Simulation summary

We ran derived from HSE06, and from the study of self-trapping (r2SCAN, with the carrier's self-interaction removed), with any spin-orbit correction on PZT 80/20 (Cm, monoclinic) and found that its calculated bandgap with any SOC correction, minus the depth of the electron polaron level is 1.96 eV.

We ran r2SCAN on the dysprosium oxymolybdate (110) surface (C2/c, monoclinic) and found that its surface energy γ is 0.93 J/m2.

When sodium metasilicate (Cmc2_1, orthorhombic) is calculated with HSE06, the calculated smallest direct band-gap energy Eg,dir is 6.06 eV.

When ErBiTe3 (R3m, rhombohedral) is calculated with r2SCAN+rVV10, the incompressibility is 31 GPa.

When Nb4NiSi (P4/mcc, tetragonal) is calculated with r2SCAN+rVV10, the enthalpy of formation is -0.40 eV atom⁻¹.

When NaGaP (C2/m, monoclinic) is calculated with a fit to the RPA's screening (on r2SCAN's bands), the range-separation parameter μ is 1.13 Å⁻¹.

We ran r2SCAN, against HSE06's band edges on interstitial Al in AgZn3InS5 (P1) and found that its defect donor level below the conduction band edge is 0.18 eV, its acceptor charge transition level referenced to the VBM is 2.23 eV and its trap depth of the deepest defect level, relative to the nearest band edge is 1.04 eV.

We ran r2SCAN+rVV10 on Sc4GeSe3 (Pm-3m, cubic) and found that its incompressibility is 90 GPa.

We ran r2SCAN on LiSc3Te4 (I4/mmm, tetragonal) (remark: 100% if the elements aren't told apart) and found that its largest {hkl} Wulff area fraction is 66 %.

When pyrochlore praseodymium stannate is calculated with HSE06 (remark: with a line 69% as strong at 495 cm⁻¹), the HSE06 Raman shift of the most intense line above 50 cm⁻¹ is 308 1/cm.

We ran r2SCAN on the (001) surface of ScRuP (Pnma) and found that its work function Φ is 2.94 eV.

We ran HSE06 on Tl2HfS3 (P2_1/m, monoclinic) and found that its calculated smallest direct band-gap energy Eg,dir is 1.92 eV, its calculated Eg (with SOC) is 1.48 eV, its density is 7.06 g/cc and its formation energy with respect to competing phases is -10 meV/atom.

We ran r2SCAN on the SrAu4Cd2 (101) surface (I4/mmm, tetragonal) and found that its work function Φ is 4.40 eV.

When Cd8Zn23AuTe32 (P-42m, tetragonal) is calculated with r2SCAN+rVV10, the shear elastic modulus is 17 GPa and the Young modulus is 47 GPa.

When AlSiCN (Pmn21) is calculated with the study of doping limits (r2SCAN, against HSE06's band edges), the p-type pinning level E_pin − E_VBM is 0.62 eV, the n-type doping limit below the conduction band minimum is 0.43 eV and the higher of the two doping limits, each measured into the gap from its band edge is 0.62 eV.

We ran r2SCAN on Y16BiHf15O56 (R-3m, rhombohedral) (remark: the magnetic order is undecided) and found that its net magnetic moment μ is 0.01 μB/atom.

We ran r2SCANh on SrMg8Cd3S12 (P1, triclinic) and found that its enthalpy of formation is -1.49 eV atom⁻¹.

In experiments on V3Si (A15 (beta-tungsten structure), Pm-3n), the work function is 4.4 eV ((001) face, previous measurement quoted). When the A15 trivanadium silicide (100) surface (Pm-3n, cubic) is calculated with r2SCAN, the work function Φ is 3.76 eV.

We ran r2SCAN on the BaAu2In2 (201) surface (Pnma, orthorhombic) and found that its work function Φ is 3.61 eV.

We ran r2SCAN on the CaMgF4 (010) surface (C2/c, monoclinic) and found that its surface energy γ is 0.62 J/m2.

We ran HSE06 on Bi4CdSe7 (P-3m1, trigonal) and found that its calculated energy gap is 0.89 eV.

When the V_Cu⁰ defect in CuPtPS2 (Cmc2_1, orthorhombic) is calculated with r2SCAN, the change in total cell magnetization due to one vacancy is 0.00 μ_B.

We ran r2SCAN+U on Zn2CoTeO6 (C2/c, monoclinic) and found that its maximum local moment m_max is 2.59 μ_B, its Js is 0.00 T and its E(lowest non-FM order) − E(FM) is -3 meV per magnetic atom.

We ran r2SCAN on TmPt7 (Fm-3m, cubic) and found that its density is 19.92 g/cc, its formation energy with respect to competing phases is 19 meV/atom and its density of states at the Fermi level is 1.09 per eV per atom.

When Ti2MoHg (P4/mmm, tetragonal) is calculated with r2SCAN, the elongation of the equilibrium crystal habit is 1, the ECS flatness is 1.25, the largest {hkl} Wulff area fraction is 24 %, the average surface energy γ_avg of the Wulff particle is 1.92 J/m2, the nanoparticle formation energy (size 5 nm) is 0.072 eV atom⁻¹ and the sphericity (Wulff construction) is 0.95.

Measurements on DyCrO3 (Pnma) find a band gap of 3.28 eV (powder, UV-Vis diffuse reflectance). We ran HSE06 on perovskite dysprosium chromite (remark: 4f levels left out) and found that its calculated smallest direct band-gap energy Eg,dir is 4.50 eV.

When Ba3SrRu2O9 (C2/c, monoclinic) is calculated with r2SCAN+rVV10, the calculated energy gap is 1.46 eV.

We ran scattering in proportion to the density of states in r2SCAN with spin-orbit coupling on hexagonal antiperovskite Ba3SbN (P6_3/mmc, hexagonal) (temperature: 300, doping: 20) and found that its thermopower at 300 K for electron doping of 10²⁰ cm⁻³ in the DOS scattering model is -60 μV K⁻¹ and its thermopower at p = 10²⁰ cm⁻³ and T = 300 K with a scattering rate proportional to the density of states is 13 μV K⁻¹.

When CoAuTe4 (P2/m, monoclinic) is calculated with r2SCAN (remark: the magnetic order is undecided), the maximum local moment m_max is 0.19 μ_B, the Js is 0.01 T, the magnitude of the spin polarization at the Fermi level is 43 % and the E(lowest non-FM order) − E(FM) is 1 meV per magnetic atom.

When CdBeTe2 (I-42d, tetragonal) is calculated with HSE06, the calculated energy gap is 2.72 eV.

When Mg3Ta2O8 (C2/c, monoclinic) is calculated with DD-r2SCANH with spin-orbit coupling, the lowest direct band-to-band transition energy minus band gap in DD-r2SCANH is 0.00 eV.

When BiZrO4 (P-1, triclinic) is calculated with r2SCAN+rVV10, the shear elastic modulus is 62 GPa and the Young modulus is 164 GPa.